crystal	symmetry	expt.	method	result
MnAs2O6	P-31m, No. 162	-	DFT-HSE06	calculated direct band gap 3.72 eV
ordered Ga0.25Al0.75As	P-43m, No. 215	Ga0.25Al0.75As (alloy, F-43m): smallest direct gap = 2.42 eV (300 K, Schottky barrier photoresponse), band gap = 2.0 eV (300 K, indirect, Schottky barrier photoresponse)	DFT-HSE06	calculated direct band gap 2.07 eV; calculated band gap with SOC 1.80 eV
Bi2Mg2Sr	P-3m1, No. 164	-	DFT-r2SCAN	calculated direct band gap 1.10 eV
Cu2LiF5	C2/c, No. 15	-	DFT-r2SCAN	calculated direct band gap 1.23 eV
Ca2Ge7O16	P-4b2, No. 117	optical gap = 5.5 eV (powder, diffuse reflectance)	PBE0	calculated direct band gap 5.85 eV; density 4.65 g/cm^3; energy relative to the most stable decomposition products -15 meV atom⁻¹
SbSe2	C2/m, No. 12	-	DFT-HSE06	calculated direct band gap 1.13 eV
alpha-magnesium orthosilicate	-	band gap = 8.8 eV (forsterite, olivine, approximate), density = 3.224 g/cm³ (olivine, single crystal, 298 K, bulk density of crystal)	r²SCAN0	calculated direct band gap 8.07 eV; density 3.29 g/cm^3; energy relative to the most stable decomposition products -26 meV atom⁻¹
scheelite-type barium tungstate	I41/a, No. 88	-	DFT-r2SCAN	calculated direct band gap 5.29 eV
Rb2SiS3	C2/m	-	DFT-HSE06	calculated direct band gap 4.00 eV; calculated band gap with SOC 3.90 eV
GaCoLa2O6	Pmma, No. 51	-	DFT-HSE06	calculated direct band gap 3.12 eV
PbCu2S2	Pnma	-	DFT-HSE06	calculated direct band gap 1.28 eV; calculated band gap with SOC 0.90 eV
BaCu2SnSe4	Ama2	band gap = 1.8 eV, band gap = 1.72 eV (powder)	DFT-HSE06	calculated direct band gap 1.57 eV; calculated band gap with SOC 1.50 eV
Ta3Ba2RbO10	P4/mmm, No. 123	-	DFT-HSE06	calculated direct band gap 3.78 eV
Ti3GeO8	Cmmm, No. 65	-	DFT-HSE06	calculated direct band gap 3.14 eV; calculated band gap with SOC 3.14 eV
Al2GeTe	P-3m1	-	DFT-HSE06	calculated direct band gap 1.74 eV
Ba2ZnSi2O7	C2/c	-	DFT-HSE06	calculated direct band gap 6.07 eV; calculated band gap with SOC 5.92 eV